Calculated properties

crystal & space group & case & method & remark & result & lab value \\
\hline
BaLaNO & Pmc2$_{1}$ & neutral La monovacancy, vs. pure elements, 32 atoms/cell & vdW-DF-C09 & doubtful: it includes the strain energy of another functional's geometry & formation energy 7.52 eV & - \\
IrCo$_{2}$Al (110) surface & P4/mmm & 9.2 Å thick & r2SCAN+rVV10 & - & net magnetic moment 1.02 μB per atom & - \\
VWGe$_{4}$ & C2/m & - & PBEsol & - & formation energy -0.15 eV per atom & - \\
Ti$_{2}$TaP & Cmcm & - & PBEsol & - & elastic Debye temperature 453.2 K & - \\
Rh$_{3}$CoNi$_{3}$Al$_{7}$ & P1 & - & AM05 & - & density of states within about 0.4 eV of the Fermi level 0.508 states/eV per atom & - \\
columbite-type tin dioxide & - & - & SevenNet-0 (machine-learned potential) & - & volume 12.4 Å³ per atom & SnO2 (P42/mnm): volume 11.91 Å³/atom (diffraction) \\
Ti$_{4}$NbCN$_{4}$ & I4/mmm & - & PBEsol & - & bulk modulus 302 GPa & - \\
fluorite cerium dioxide (111) surface & - & 6.2 Å thick & r2SCAN & - & ionization potential 6.48 eV & CeO2 (Fm-3m): ionisation energy 7.55 eV (film, (111) face, photoelectron spectroscopy) \\
ScIrCoIn & F$\bar{4}$3m & - & PET-OMat-S (machine-learned potential) & - & shear modulus (Hill average) 63.18 GPa; Young's modulus (Hill average) 166.6 GPa; elastic constant C11 211.8 GPa; elastic constant C12 123.5 GPa; elastic constant C44 80.30 GPa; Poisson's ratio (Hill average) 0.319 & - \\
WGeAs & C2/m & (100) surface, 12.0 Å film & BEEF-vdW & doubtful: it includes the strain energy of another functional's geometry & surface energy 1.56 J/m² & - \\
CaPtZn3 & Cmcm & - & rev-vdW-DF2 & - & density of states within about 0.2 eV of the Fermi level 0.358 states/eV per atom & - \\
Ti$_{4}$VN$_{4}$ & I4/m & - & HSE06 & - & calculated band gap 0.00 eV & - \\